DFT results

[optB88-vdW] rock-salt silver bromide (space group Fm3̄m): compression modulus = 42 GPa; vs experimental value: bulk modulus 40.6 GPa (rock salt, single crystal, from stiffness constants)
[HSE06] PdNb₂S₆, two-dimensional structure: calculated band gap = 0.00 eV
[PBE+D3(BJ)] AlIn₂GaO₆ (space group R3), biaxially strained by -4.5% in the (0001) plane, cell otherwise fixed: calculated lowest direct bandgap = 2.885 eV
[PBEsol] ReMoO6 (space group P4mm), +3% uniaxial strain along [100]: cell length c = 3.787 Å, crystal density = 5.766 g/cc, avg. NN distance rNN = 1.854 Å, shortest O nearest-neighbour distance = 1.812 Å, maximum first-shell bond length around oxygen = 1.975 Å, average transverse strain = -1.066 %
[PBE+rVV10L] AuAlAsCl (space group P3m1) (remark: doubtful: it includes the strain energy of another functional's geometry): formation energy per atom = -0.08 eV/atom
[PBE] KNaInHg (space group P4/nmm): volume per atom = 32.7 Å^3/atom
[PBE] cinnabar-type cadmium telluride, under biaxial strain of +0.75% in the (0001) plane: unit-cell parameter a = 4.634 Å, cell length c = 10.38 Å, crystal density = 6.196 g/cc, avg. NN distance rNN = 2.888 Å, shortest Te nearest-neighbour distance = 2.888 Å, maximum first-shell bond length around tellurium = 2.894 Å; vs experimental value: unstrained CdTe (F-43m): density 5.9 g/cm³ (298 K)
[SevenNet-0+D3(BJ) (machine-learned potential)] LiGdO₂ (space group I4₁/amd) (remark: doubtful: it relaxed to a cell whose proportions differ from the given one's by over 8%): formation energy per atom = -2.94 eV/atom
[PET-OMat-S (machine-learned potential)] TaWCo (space group P3m1): minimum optical phonon frequency ω_min at the Γ point (imaginary modes negative) = 28.65 1/cm
[rev-vdW-DF2] zinc-blende SnC (space group F-43m): crystal density = 6.668 g/cc, avg. NN distance rNN = 2.195 Å, unit-cell parameter a = 5.069 Å, minimum Sn–neighbor distance d_min = 2.195 Å
[PBEsol] Ni₂Ga₃ (space group P3̄m1): formation energy per atom = -0.46 eV/atom
[r2SCAN] Hf₄CN₂ (space group Cmme): unit-cell parameter a = 6.423 Å, unit cell dimension b = 9.142 Å, cell length c = 6.422 Å, crystal density = 13.28 g/cc, avg. NN distance rNN = 2.235 Å, shortest Hf nearest-neighbour distance = 2.185 Å
[EAM (force field)] FeCoPtNi (space group Pmmm), -1.5% axial strain in the [010] direction: strain-induced change in total energy = 0.486 meV per atom, uniaxial stress σ (positive in tension) = -0.849 GPa
[PBE] VCrCl₆, two-dimensional structure, -1% in-plane uniaxial strain perpendicular to the shortest lattice vector (remark: doubtful: the cells may differ in a second way, such as a distortion that only some of them made, so their differences needn't come from the stated change): strain-induced change in total energy = -3.952 meV per atom, 2D uniaxial stress σ (positive in tension) = -0.212 N/m
[PBEsol] BaSrHf₂O₆ (space group P4/mmm), biaxially strained by +1.6% in the (110) plane, cell otherwise fixed: calculated lowest direct bandgap = 3.704 eV
[GFN1-xTB (tight binding)] platinum disulfide (space group P3̄m1): minimum optical phonon frequency ω_min at the Γ point (imaginary modes negative) = -237.7 1/cm
[PBEsol] PbZrO2Se (space group P4/mmm), at 5 GPa: volume per atom = 17.8 Å^3/atom
[GFN1-xTB (tight binding)] Ga₂AlAs₃ (space group I4̄m2), +1% axial strain in the [110] direction: strain-induced change in total energy = 0.402 meV per atom, uniaxial stress σ (positive in tension) = 0.554 GPa
[r2SCAN] Na₃Tl₃FeO₄ (space group P6₃mc): max. atomic spin moment ms = 3.910 Bohr magnetons
[PET-OMat-S (machine-learned potential)] CoNi₂Fe₂ (space group R3m): formation energy per atom = 0.01 eV/atom
[PBE+D3(BJ)] TaNBr (space group P3m1), under 3 GPa: unit-cell parameter a = 3.232 Å, cell length c = 21.68 Å, crystal density = 9.304 g/cc, avg. NN distance rNN = 2.261 Å, shortest N nearest-neighbour distance = 1.718 Å, maximum first-shell bond length around nitrogen = 2.062 Å
[PBEsol] K₃TaNb₂O₉ (space group Cmmm), +0.5% axial strain in the [010] direction (remark: doubtful): hole conductivity effective mass (directional harmonic mean) = 1.448 m_0
[PBEsol] Cd₃ZnSSe₃ (space group Cm), under biaxial strain of +2% in the (001) plane: calculated band gap = 0.53 eV
[PBEsol] LiPb (space group Fd-3m) (remark: doubtful): mean carrier speed at the Fermi energy = 6.234 10⁵ m/s
[PET-OMAD-S (machine-learned potential)] Ti₂NbN₃ (space group I4/mmm): compression modulus = 258 GPa
[PBEsol] CuSbS2 (space group R3m), at 4 GPa: volume per atom = 19.9 Å^3/atom; vs experimental value: CuSbS2 (Pnma) at ambient pressure: volume 20.70 Å³/atom (diffraction)
[MACE-MPA-0 (machine-learned potential)] GaGe2SbTe5 (space group P3m1) (remark: doubtful: it includes the strain energy of another functional's geometry): formation energy per atom = -0.15 eV/atom
[GFN1-xTB (tight binding)] Ge9C (space group Cm), -1.5% biaxial strain in the (010) plane: density of electronic states g(E) within roughly 0.2 eV on either side of the Fermi level = 0.081 states/eV per atom, strain-induced change in total energy = 4.510 meV per atom, mean in-plane stress σ∥ (positive = tensile) = -2.099 GPa
[r2SCAN] In₂NP (space group P4̄m2): minimum optical phonon frequency ω_min at the Γ point (imaginary modes negative) = 89.44 1/cm
[PBEsol] In₃AsSb₂ (space group Imm2), under 2 GPa: maximum first-shell bond length around arsenic = 2.644 Å, volumetric strain = -3.846 %
[PBE] ordered InP₀.₅As₀.₅ (space group P3m1): single-crystal elastic constant C44 = 22.62 GPa, Poisson's ratio νH in the Hill approximation = 0.281, estimated Vickers hardness (empirical correlation) = 4.093 GPa, polycrystalline longitudinal sound velocity = 4.234 km s⁻¹, polycrystalline transverse sound velocity = 2.335 km s⁻¹, Debye temperature ΘD from the average sound velocity = 255.1 K
[Stillinger-Weber (force field)] Cd₃ZnTe₂Se₂ (space group Cmm2), -0.75% axial strain in the [010] direction: volume per atom = 29.2 Å^3/atom